{"compound": "SnCdNa2", "space_group": "P63/mmc, #194", "method": "DFT-HSE06", "calculated bandgap energy [eV]": 0.0}
{"compound": "CsBrF", "space_group": "P4/mmm", "method": "G₀W₀@r²SCAN", "min. Eg^dir (G0W0, r2SCAN start) [eV]": 5.86, "difference between the direct and fundamental band gaps (G0W0 from r2SCAN) [eV]": 0.06}
{"compound": "Na5KTe3", "space_group": "I-4m2, #119", "method": "G0W0 with spin-orbit coupling", "calculated bandgap energy [eV]": 3.7}
{"compound": "NaCsO", "space_group": "P21/c, #14", "method": "DFT-r2SCAN", "D_calc [g/cm³]": 4.09, "energy relative to competing phases [meV/atom]": 33, "cohesive energy [eV atom⁻¹]": 2.74}
{"compound": "CuMgGe", "space_group": "P4/nmm, #129", "system": "wavelength: 300, thickness: 10", "method": "DFT-PBEsol", "a* (CIE 1976 L*a*b*)": 6, "yellowness (b*)": -19, "C*": 20, "α_sol (flat surface) [%]": 40, "visible light transmittance of a film 10 nm thick [%]": 38, "energy width of the hyperbolic regime [eV]": 0.00}
{"compound": "YbHF", "space_group": "P-62m, #189", "method": "DFT-r2SCAN", "enthalpy of formation [eV atom⁻¹]": -2.3}
{"compound": "ZnS", "space_group": "P3m1, #156", "experiment": "volume 19.78 Å³/atom (diffraction)", "method": "DFT-r2SCAN", "average volume per atom [Å³/atom]": 20}
{"compound": "Cd2Na2TeO6", "space_group": "C2/m, #12", "method": "r²SCAN+rVV10", "enthalpy of formation [eV atom⁻¹]": -1.5}